| Formula | Symmetry | System | Theory | E_form [eV atom⁻¹] | lab value |
|---|---|---|---|---|---|
| CaPdH2 | P4/mmm, no. 123 | - | r²SCAN+rVV10 | -0.61 | - |
| cubic perovskite KPaO3 | - | - | r2SCAN | -3.37 | - |
| Cs4GeO4 | P-1, no. 2 | - | r2SCAN | -1.75 | - |
| UO2F2 | R-3m, no. 166 | - | r²SCAN+rVV10 | -3.47 | formation enthalpy = -1653.5 kJ/mol, or -3.4275 eV/atom (single crystal, 298.15 K, solution calorimetry) |
| SrLu2O4 | Pnma, no. 62 | - | r²SCAN+rVV10 | -3.70 | - |
| RbVO2(OH)2 | Fdd2, no. 43 | - | r2SCAN | -1.96 | - |
| GeSiS3 | P21/c, no. 14 | - | r²SCAN+rVV10 | -0.55 | - |
| γ''-NbNi3 | - | - | r²SCAN+rVV10 | -0.28 | NbNi3 (Pmmn): formation enthalpy = -130 kJ/mol (give or take 0.049, by calorimetry) |
| CaAl2S4 | Fd-3m, no. 227 | - | r²SCAN+rVV10 | -1.45 | - |
| ThOSe | P4/nmm, no. 129 | - | r2SCAN | -3.23 | - |
| Li2AuGa3 | P3m1, no. 156 | - | r2SCAN | -0.37 | - |
| EuCu4As2 | R-3m, no. 166 | - | r2SCAN | -0.44 | - |
| LaAgC | C2/m | no spin | r²SCAN+rVV10 | -0.26 | - |
| MoIrP | Pnma | - | r2SCAN | -0.55 | - |
| antifluorite Li2S | Fm-3m, no. 225 | - | r²SCAN+rVV10 | -1.51 | formation enthalpy = -441.4 kJ/mol (298 K) |
| YO | Fm-3m | - | PBE | -2.78 | - |
| GaRhCl6 | P4332, no. 212 | - | r2SCAN | -1.09 | - |
| Li2CdSiS4 | I-42m, no. 121 | - | r²SCAN+rVV10 | -1.13 | - |
| ThTl3 | Pm-3m, no. 221 | - | r2SCAN | -0.23 | - |
| Mn4CuSn2Sb2 | Pmm2, no. 25 | - | r2SCAN | -0.09 | - |
| CsTaNbS4 | Pmm2, no. 25 | - | r2SCAN | -1.44 | - |
| Y2CuO2I3 | P21/m, no. 11 | spin polarization neglected | r²SCAN+rVV10 | -2.30 | - |
| ZnGa2HfN4 | P3m1, no. 156 | - | HSE06 | -0.80 | - |
| K3VMo3O13·2H2O | C2/m | - | r2SCAN | -2.00 | - |
| rock-salt ThC | Fm-3m, no. 225 | - | r²SCAN+rVV10 | -0.43 | formation enthalpy = -29.6 kcal/mol (298.15 K, combustion calorimetry) |
| CuCr2O7 | C2/c, no. 15 | - | r²SCAN+U | -1.43 | - |
| CuTaTc2S4 | P-1, no. 2 | - | r2SCAN | -0.82 | - |
| Li2BaO2 | Pnma, no. 62 | - | r2SCAN | -2.21 | - |
| Y2Fe2Br | P-6m2 | - | r2SCAN | -0.54 | - |
| Nb2CS2 | P3m1, no. 156 | - | r²SCAN+rVV10 | -1.07 | - |
| ScTaNi2P2 | Pmn21 | - | r2SCAN | -1.01 | - |
| L21 ScCu2Al | - | - | r²SCAN+rVV10 | -0.43 | - |